BN (P-6m2, No. 187), two-dimensional crystal, 4-layer-thick film; rev-vdW-DF2; calculated minimum vertical band gap: 4.448 eV [measured: BN (hexagonal (h-BN), P63/mmc): smallest direct gap = 6.45 eV (film, doped, 300 K, photocurrent excitation spectroscopy)]
Li4As3PSe8 (Cm); PET-OMat-S (machine-learned potential); polycrystalline shear wave velocity: 1.804 km/s; Debye temperature from elastic constants: 210.5 K
zinc-blende SiGe (F-43m), (110) surface, 7.9 Å film, hydrogen-capped; PET-OMAD-S (machine-learned potential); surface formation energy with respect to the bulk and H2 molecules: 0.227 J/m^2
Hf2NiPtGe2 (P-4m2, No. 115); PET-OMat-S (machine-learned potential); Hill-averaged shear modulus G_H: 68.71 GPa; modulus of elasticity (Hill average): 177.6 GPa; elastic tensor component C11: 231.2 GPa; elastic tensor component C12: 84.15 GPa; elastic tensor component C13: 106.6 GPa; elastic tensor component C33: 228.8 GPa
HgZnS2 (P3m1), (11-20) surface, 3.9 Å film; DFT-PBEsol; mean nearest-neighbor separation: 2.297 Å; vertical distance between the film's topmost and bottommost nuclei: 2.563 Å; shortest interatomic distance: 2.244 Å
CsKTeCl6 (F-43m), neutral Cl vacancy, 36-atom cell; DFT-PBE; calculated width of the largest electronic gap close to E_F: 0.973 eV; calculated electronic gap between occupied and empty levels: 0.594 eV
SiGe7 (Amm2, No. 38), C_Ge (site 4 of 5), 1-in-28 replacement; rSCAN (remark: doubtful: it includes the strain energy of another functional's geometry); substitutional energy: 2.19 eV
Ta2S5 (C2/m), sheet, 2 layers; PBE+D3(BJ); ionization potential (IP): 5.89 eV
Sn2GeSiO8(010) surface (Cmm2, No. 35), 9.6 Å thick film; SCAN; ionization potential (IP): 7.47 eV
SrAlSnH (P3m1), (11-20) surface, 8.9 Å film; DFT-r2SCAN; calculated minimum vertical band gap: 0.753 eV
TaSiC2 (P3m1), In substituting for Si (site 2 of 3), 1 in 12; PET-MAD-S 1.6 (machine-learned potential); substitutional energy: 2.53 eV
Pb2HfZrO6 (R3m, No. 160), v_Pb^{0} (site 2 of 2), 30 atoms per supercell; DFT-PBE (remark: doubtful: the moment doesn't fit the electron count, so bands are partly filled on this k-mesh); total spin magnetic moment of the cell: 1.854 μB; max. atomic spin moment m_s: 0.237 μB